DFT results

HSE03 run on Pb4SSe2Te [R3m, rhombohedral], (11-20) face, film 4.3 angstroms in thickness finished: calculated band gap = 2.0 eV
rev-vdW-DF2 run on BaAsF [C2/m], (010) surface, 6.7 Å film finished: calculated band gap = 0.4 eV
MS-B86bl run on RbAgO2 [C2/c, monoclinic] finished: calculated band gap = 1.8 eV
HSE06+D3(BJ) run on ordered AgBr0.5Cl1.5 [Pm, monoclinic], two-dimensional (2D) nanosheet, 2 ML finished: calculated band gap = 0.0 eV
HSE06 run on SmTl [Pm-3m, cubic] finished: calculated band gap = 0.0 eV
PBEsol run on Ga-III [I4/mmm, tetragonal], (110) face, film 14.0 angstroms in thickness finished: calculated band gap = 0.0 eV; vs lab value: bulk Ga (Cmce): band gap 0 eV (a metal, no gap)
HSEsol run on Cd2HgS2Se [Imm2], (010) surface, 6.3 Å film finished: calculated band gap = 2.0 eV
r2SCAN0 run on Ga2Te5 [P-1] finished: calculated band gap = 1.6 eV; vs lab value: Ga2Te5 (I4/m): smallest direct gap 1.36 eV (film, optical absorption corrected for scattering)